Computed values

At the r2SCAN level, AlHfCN (P3m1, trigonal) shows a bulk modulus of 218 GPa.

According to r²SCAN+rVV10, ordered GeSe0.8S0.2 (C2/m, monoclinic) has a bulk modulus of 66 GPa.

According to r²SCAN+rVV10, CrCu3S3 (R-3, rhombohedral) has a bulk modulus of 97 GPa.

According to r2SCAN, ordered Sn0.25Ge0.75O2 (Immm, orthorhombic) has a bulk modulus of 234 GPa.

In experiments on As4O6 (Fd-3m), the bulk modulus is 7 GPa (synchrotron powder XRD equation of state). According to r²SCAN+rVV10, cubic As4O6 has a bulk modulus of 15 GPa.

At the r2SCAN level, La3Ge6N11 (P4bm) shows a bulk modulus of 112 GPa.

At the PBEsol level, Nb3CuO8 (P-1, triclinic) shows a bulk modulus of 158 GPa.

At the r²SCAN+rVV10 level, Ru5Zn2Te12 (Pmn2_1, orthorhombic) shows a bulk modulus of 99 GPa.

According to r2SCAN, Be8Ni4Ge (I4/m, tetragonal) has a bulk modulus of 168 GPa.

At the r²SCAN+rVV10 level, La7Po8 (Fm-3m, cubic) shows a bulk modulus of 46 GPa.

At the r2SCAN level, TcNb5Ge4 (P4/m, tetragonal) shows a bulk modulus of 189 GPa.

At the r2SCAN level, WTe7O24 (P-1, triclinic) shows a bulk modulus of 112 GPa.